Computed values

crystal & symmetry & case & functional & remark & result & experimental value \\
\hline
YNi3Ga2 & P6/mmm & - & DFT-PBE & - & average volume per atom 15.1 Å^3/atom & volume = 14.99 Å³/atom (diffraction) \\
Bi₃LaO₄Te₂ & P-1, no. 2 & - & r2SCAN+D4 & - & ΔEf -1.58 eV per atom & - \\
Rh₁₅Ru₂Lu₂ & R-3m, no. 166 & - & DFT-r2SCAN & - & density 11.86 g/cm^3; energy relative to competing phases 146 meV per atom; cohesive energy (E_coh) 5.52 eV per atom; D(EF) 1.10 per eV per atom & - \\
NiAgCs₂F₆ & P4/mmm, no. 123 & - & DFT-HSE06 & - & calculated min. direct gap 1.11 eV; density 5.46 g/cm^3 & - \\
double perovskite ScBa₂SbO₆ & - & - & diffusion Monte Carlo on cohesion (with LDA's fixed nodes) & - & DMC cohesive energy 5.64 eV per atom & - \\
WErSi₃ & P6₃/mmc, no. 194 & - & DFT-r2SCAN & - & density 8.40 g/cm^3; D(EF) 0.205 per eV per atom & - \\
Sr3TiO5 & P4/mmm & - & DFT-r2SCAN & - & average volume per atom 14.6 Å^3/atom & - \\
spinel TiCo₂O₄ & Fd-3m, no. 227 & - & r2SCAN+rVV10 & - & ΔEf -2.08 eV per atom & formation enthalpy = -1447 kJ/mol (298 K) \\
half-Heusler RhHfSb & F-43m, no. 216 & - & DFT-r2SCAN & - & average volume per atom 20.5 Å^3/atom & - \\
IrPb2 & I4/mcm & - & DFT-r2SCAN & - & G-modulus 31 GPa; E 85 GPa & - \\
IrOs₉ & R3m, no. 160 & - & DFT-r2SCAN & - & bulk modulus K 423 GPa & - \\
Sr2CrRuO6 & Cmc21 & transition: Curie & r2SCAN linear response, mean field & - & Curie temperature TC in the mean-field approximation (linear-response method) 1051 K & - \\
GdOCl & P4/nmm & - & r2SCAN+rVV10 & - & average volume per atom 17.1 Å^3/atom & - \\
LiNH₃Cl & P2₁, no. 4 & - & optB86b-vdW & - & average volume per atom 11.8 Å^3/atom & - \\
La₂C₃N₆ & C2/m, no. 12 & - & DFT-r2SCAN & - & calculated min. direct gap 3.06 eV & - \\
scheelite-type BiAsO₄ & - & - & r2SCAN+rVV10 & - & net spin moment 0.00 Bohr magnetons per atom & - \\
P₃O₂F₁₁ & P1, no. 1 & no spin & r2SCAN+D4 & - & density 2.48 g/cm^3 & - \\
AlGaTe₃ & Cm, no. 8 & - & DFT-HSE06 & - & calculated min. direct gap 1.22 eV & - \\
Si & I4/mcm, no. 140 & - & DFT-r2SCAN & - & net spin moment 0.00 Bohr magnetons per atom & - \\
dolomite-type SrSnB₂O₆ & - & - & DFT-r2SCAN & - & density 4.51 g/cm^3; energy relative to competing phases -22 meV per atom; cohesive energy (E_coh) 6.07 eV per atom & - \\
AlIrCoFe & P4/nmm, no. 129 & - & DFT-r2SCAN & - & density 11.05 g/cm^3; energy relative to competing phases 74 meV per atom; cohesive energy (E_coh) 5.58 eV per atom; D(EF) 0.12 per eV per atom & - \\
Ca4N3 & Fd-3m & - & DFT-r2SCAN & - & ΔEf -0.79 eV per atom & - \\
RbCsTeO₃ & P-3m1, no. 164 & - & DFT-HSE06 & - & calculated min. direct gap 4.82 eV & - \\
Ba₂SiTe₄ & P2₁/m, no. 11 & - & DFT-PBE & - & density 5.02 g/cm^3; energy relative to competing phases -16 meV per atom; cohesive energy (E_coh) 3.65 eV per atom & density = 5.22 g/cm³ (monoclinic) \\
Sr₂TaO₆B & Cmcm, no. 63 & - & DFT-r2SCAN & - & net spin moment 0.00 Bohr magnetons per atom & - \\
Cu₂BaO₃ & I4₁/amd, no. 141 & - & DFT-r2SCAN & - & highest magnetic moment on any atom 0.56 Bohr magnetons; net magnetization 0.00 T; min(E_non-FM) − EFM -52 meV per magnetic atom & - \\
Re2CuAl2 & I4/mmm & - & DFT-r2SCAN & - & density 11.83 g/cm^3; energy relative to competing phases 23 meV per atom; cohesive energy (E_coh) 5.52 eV per atom; D(EF) 0.35 per eV per atom & - \\
VKO₃ & Pbcm, no. 57 & - & DFT-PBE & - & ΔEf -2.37 eV per atom & formation enthalpy = -1170 kJ/mol (orthorhombic) \\
Al₅NiScSi & R3m, no. 160 & - & DFT-r2SCAN & - & average volume per atom 17.8 Å^3/atom & - \\
Mo₂ErO₇ & I4/mmm, no. 139 & - & DFT-r2SCAN & 4f levels left out & calculated Eg 0.00 eV & - \\
Al₄NiY & Cmcm, no. 63 & - & DFT-r2SCAN & - & bulk modulus K 100 GPa & - \\
SrLiF₃ & Pm-3m, no. 221 & - & DFT-r2SCAN & - & net spin moment 0.00 Bohr magnetons per atom & - \\